Task: estimate the HSE result for cubic Sr2TaNbO6 [Fm-3m, #225].
Answer: computed band gap 0.00 eV

Task: estimate the HSE result for trigonal Ga2NpF6 [P-3m1, #164].
Answer: computed band gap 1.84 eV

When Lu2Si2O7 (C2/m) is measured, the optical gap is 7.15 eV (10 K, exciton peak in synchrotron VUV luminescence excitation).
Task: estimate the GW (G₀W₀@r2SCAN) result for β-lutetium disilicate.
Answer: computed band gap 7.60 eV

Q: What does HSE give for C10H12Br2CuN4O2 [P-1]?
A: The computed band gap is 2.68 eV.

Q: What does GW (G₀W₀@r2SCAN) give for tetragonal ZnGaAlTe4 [I-4, #82]?
A: The computed band gap is 2.27 eV.

Task: estimate the r²SCAN result for trigonal CaAu6Bi2 [P3m1, #156].
Answer: computed band gap 0.00 eV

Task: estimate the r²SCAN result for cubic TiFe4Cu [F-43m, #216].
Answer: computed band gap 0.00 eV

Task: estimate the HSE result for rhombohedral Cs2URe3O12 [R-3m, #166].
Answer: computed band gap 0.00 eV

Task: estimate the r²SCAN result for Ag7RhF12 [R-3].
Answer: computed band gap 0.00 eV

Task: estimate the HSE result for monoclinic AgTa(PO4)2 [C2/m, #12].
Answer: computed band gap 3.86 eV

Task: estimate the r²SCAN result for Pa2NHTe2 [Ibam].
Answer: computed band gap 0.00 eV

Task: estimate the HSE result for orthorhombic RbNbS3 [Cmc2_1, #36].
Answer: computed band gap 1.30 eV